Simulation summary

| Compound | Symmetry | System | Method | Remark | Result | experimental value |
|---|---|---|---|---|---|---|
| Hf2Zr2SiC2 | Cmcm | - | DFT-PBEsol | - | computed electronic band gap 0.00 eV | - |
| CaPS3 | - | neutral Ca vacancy in a sheet, 40-atom cell | r2SCAN+D3(BJ)-ATM | doubtful | ionization potential 7.05 eV | - |
| MgFe4Sn6 | I-42m | - | DFT-HSE06 | - | electronic DOS in a window of about ±0.4 eV centered on the Fermi energy 0.336 states/eV per atom; spin polarization P close to the Fermi level 2.10 %; maximum site-projected spin moment 2.792 μB | - |
| (001) CaBi2O4 surface | #12 | 12.2 Å film | DFT-r2SCAN | - | computed electronic band gap 2.48 eV | - |
| full-Heusler NbNi2Sn | - | - | DFT-HSE06 | - | electronic DOS in a window of about ±0.2 eV centered on the Fermi energy 0.347 states/eV per atom; mean Fermi velocity ⟨vF⟩ 6.152 10⁵ m/s | - |
| SnSi3C2Ge2 | #156 | Bi_Si center (next to 3 C and 1 Ge), 1 in 12 | DFT-PBEsol | - | substitution energy E_sub 0.49 eV | - |
| wolframite-type MgMoO4 | - | Te_Mo center, 1 in 4 | MN15 | - | computed largest gap near EF 6.078 eV; computed highest occupied to lowest unoccupied eigenvalue gap 6.078 eV | undoped MgMoO4 (C2/m): band gap = 4.97 eV (single crystal, optical absorption edge) |
| FrSnBr3 | #221 | - | LAK | - | computed largest gap near EF 0.924 eV; computed highest occupied to lowest unoccupied eigenvalue gap 0.924 eV | - |
| (11-20) Ni7Cu2 surface | #162 | 6.4 Å film | DFT-PBEsol | - | workfunction 4.86 eV | - |
| KGaH2 | Cmcm | (001) surface, 9.0 Å film | DFT-HSE06 | doubtful: it includes the strain energy of another functional's geometry | surface energy 0.56 J/m² | - |
| Y4InSe3 | #139 | S_Se center (site 2 of 2), 1 in 15 | DFT-PBEsol | - | substitution energy E_sub -0.36 eV | - |
| Fe2Au4Pd3 | #12 | - | TASK | - | electronic DOS in a window of about ±0.4 eV centered on the Fermi energy 0.541 states/eV per atom; spin polarization P close to the Fermi level -50.59 %; maximum site-projected spin moment 3.614 μB | - |
| GaAl3BAs5 | R3m | - | r2SCAN+D4 | - | hole effective mass (harmonic mean over directions) 0.188 m0 | - |
| YCoGe2 | Cmcm | (001) surface, 8.2 Å film | SOGGA | - | electronic DOS in a window of about ±0.2 eV centered on the Fermi energy 0.704 states/eV per atom | - |
| quaternary Heusler CrFeCoGe | F-43m | (110) surface, 4.0 Å film | PBEsol+DMFT | - | maximum PM-phase persistent d-shell moment 2.632 μB; maximum equal-time d-shell moment 3.167 μB | - |
| (11-20) WMoCr surface | #156 | 6.5 Å film | DFT-r2SCAN | - | workfunction 4.83 eV | - |
| Ta2WMo | #225 | neutral W_Ta center, 32-atom cell | DFT-r2SCAN | - | mean outward relaxation of the nearest neighbours around the defect -0.023 Å; largest atomic shift in the host crystal 0.026 Å | - |
| Ba2PbCaSe3S | #1 | - | SCAN0 | - | computed electronic band gap 3.67 eV | - |
| Li4Sr3Si2N6 | #12 | neutral Cu_i center, 45-atom cell | DFT-r2SCAN | - | largest atomic shift in the host crystal 1.144 Å | - |
| Cd2Hg2SeTe2S | Cm | - | Stillinger-Weber (force field) | - | mean atomic volume 29.9 Å³ per atom | - |
| (11-20) GaAl4AsSb4 surface | #160 | 4.3 Å film | DFT-HSE06 | - | computed smallest direct gap 2.236 eV | - |
| Cs2Cu2CrTe4 | C2/m | - | DFT-HSE06 | - | mean atomic volume 30.6 Å³ per atom | - |
| Sr2Ni2As2N | #12 | - | DFT-HSE06 | - | electronic DOS in a window of about ±0.4 eV centered on the Fermi energy 0.412 states/eV per atom | - |
| Sc2Pd4ZnIn | #166 | Mg_Sc center, 1 in 8 | HSE12s | - | electronic DOS in a window of about ±0.4 eV centered on the Fermi energy 0.410 states/eV per atom | - |
| Cu2SnCl6 | - | neutral V_Cu center in a sheet, 36-atom cell | DFT-HSE06 | - | computed largest gap near EF 1.658 eV; computed highest occupied to lowest unoccupied eigenvalue gap 0.071 eV; net spin magnetisation per cell 1 μB; maximum site-projected spin moment 0.318 μB | - |
| La2Au4Ag3 | #69 | - | DFT-r2SCAN | - | electronic DOS in a window of about ±0.2 eV centered on the Fermi energy 0.499 states/eV per atom | - |
| Ba3CaPd2O6 | C2 | - | vdW-DF-cx | - | mean atomic volume 16.3 Å³ per atom | - |
| CaSiF6 | R-3 | neutral Ca vacancy, 32-atom cell, from the pure elements | DFT-PBEsol | - | E_form 14.27 eV | - |
| Hf5Sn3 | #193 | neutral Sn_i center, 32-atom cell, Hf-rich | r2SCAN+rVV10 | doubtful | E_form 1.02 eV | - |
| PtCu5 | P2/m | (001) surface, 12.5 Å film | DFT-PBEsol | - | workfunction 4.99 eV | - |
| Ru2Co3 | Immm | (110) surface, 8.4 Å film | DFT-HSE06 | doubtful: it includes the strain energy of another functional's geometry | surface energy 2.34 J/m² | - |
| GaAlPAs | Pmm2 | Hg substituting for Al, 1 in 8 | vdW-DF | doubtful: it includes the strain energy of another functional's geometry | substitution energy E_sub 1.95 eV | - |